Calculated properties

PET-MAD-S 1.6 (machine-learned potential) predicts that orthorhombic Sc<sub>2</sub>SeS<sub>2</sub> (Fdd2) has a formation enthalpy of -2.14 eV/atom.
HSE06 gives orthorhombic ordered Mg<sub>0.75</sub>Zn<sub>0.25</sub>O (Cmmm) (under biaxial strain of +2% in the (001) plane, other dimensions fixed) a calculated smallest valence-to-conduction band gap at the same k-point of 5.013 eV.
PET-OMat-S (machine-learned potential) gives tetragonal MoNi<sub>6</sub>Al (P4/mmm) a lowest zone-centre optic mode frequency (negative when imaginary) of 155.5 cm⁻¹.
HSE06+BSE gives zincblende AlN a n at 589 nm including e–h interaction of 2.263. When AlN (P63mc) is measured, the refractive index is 2.15 (at 413.3 nm).
PET-OMat-S (machine-learned potential) predicts that trigonal Mg<sub>2</sub>SiO<sub>4</sub> (P-3m1) ((0001) in-plane biaxial strain of +0.5%) has a V/N of 10.9 Å³/atom. Experimentally, unstrained Mg2SiO4 (Pnma) has a volume of 10.37 Å³/atom (diffraction).
r2SCAN gives tetragonal LaIrSiP (P4/nmm) a formation enthalpy of -1.31 eV/atom.
HSE06 gives tetragonal TaNi<sub>2</sub>Si<sub>2</sub> (I4/mmm) (lattice parameters set to HfNi<sub>2</sub>Si<sub>2</sub> values) (remark: without LO-TO splitting) a highest-frequency Γ mode without LO–TO splitting of 524 cm⁻¹.
r2SCAN+D3(BJ) gives trigonal WMo<sub>3</sub>SSe<sub>7</sub> (P3m1) (under an applied pressure of 6 GPa) a lowest zone-centre optic mode frequency (negative when imaginary) of 27.57 cm⁻¹.
HSE06 predicts that 3R-CuInO<sub>2</sub> (shear strain of +1.2% between the [0001] and [1-100] directions) (remark: without LO-TO splitting) has a highest-frequency Γ mode without LO–TO splitting of 675 cm⁻¹. In the lab, unstrained CuInO2 (3-layer polytype, R-3m) shows a highest zone-centre phonon of 678 cm⁻¹ (powder, Raman).
r2SCAN predicts that hexagonal Hf<sub>6</sub>NiGe<sub>2</sub> (P-62m) has a formation enthalpy of -0.56 eV/atom.
LAK gives tetragonal MgLuNS (P4/mmm) a V/N of 15.8 Å³/atom.
r2SCAN+D3(BJ)-ATM+SOC predicts that hexagonal Zr<sub>2</sub>ZnAl<sub>3</sub> (P6<sub>3</sub>/mmc) has a V/N of 17.1 Å³/atom.
r2SCAN gives rhombohedral YCrO<sub>3</sub> (R-3c) (remark: not the ground state) a lowest zone-centre optic mode frequency (negative when imaginary) of -92.57 cm⁻¹.
PBEsol predicts that orthorhombic PdAu<sub>2</sub>Ga (Fmmm) has a V/N of 15.9 Å³/atom.
PBEsol gives monoclinic Ba<sub>3</sub>SrZn<sub>2</sub>As<sub>2</sub>Sb<sub>2</sub> (Pm) a V/N of 32.7 Å³/atom.
PBEsol predicts that CdZn2S2Se (I-4m2) (at 2 GPa) has a calculated E<sub>gap</sub> of 1.33 eV.
r2SCAN+SOC gives V3CuAg (Cmcm) a formation enthalpy of 0.14 eV/atom.
HSE06 gives monoclinic InAl<sub>3</sub>As<sub>2</sub>Sb<sub>2</sub> (Cm) a formation enthalpy of -0.36 eV/atom.
rSCAN predicts that tetragonal VPd<sub>2</sub>Au (P4/mmm) (+0.75% axial strain in the [100] direction) has a calculated E<sub>gap</sub> of 0.00 eV.
PBEsol predicts that monoclinic CsKCd<sub>2</sub>OSe<sub>2</sub> (Cm) has a K<sub>0</sub> of 23 GPa.
vdW-DF2 gives rhombohedral MgScCo<sub>3</sub>Ni (R3m) a density of electronic states g(E) within roughly 0.4 eV on either side of the Fermi level of 0.970 states/eV per atom, a spin polarization P close to the Fermi level of -44.85 % and a maximum local spin moment of 1.222 μB.
r2SCAN predicts that Sc2MoGa3 (R-3m) has a formation enthalpy of -0.52 eV/atom.
optB88-vdW gives cinnabar HgTe ((11-20) in-plane biaxial strain of -1%) an energy difference ΔE with respect to the unstrained lattice of 1.011 meV per atom and a mean in-plane stress σ<sub>∥</sub> (positive = tensile) of -0.504 GPa.
revTPSS gives trigonal BaSrPd<sub>2</sub>P<sub>2</sub> (P-3m1) a density of electronic states g(E) within roughly 0.2 eV on either side of the Fermi level of 0.631 states/eV per atom.